PBEsol gives Nb2SnO6 (P-3m1) (at 4 GPa) (remark: doubtful) a mean electron effective mass of 1.52 m_e.
As measured, unstrained CaF2 (Fm-3m) has a smallest direct gap of 12.1 eV (far-UV reflectance). LDA predicts that CaF2 (Fm-3m) (-1% uniaxial strain along [001]) has a computed smallest direct gap of 6.964 eV.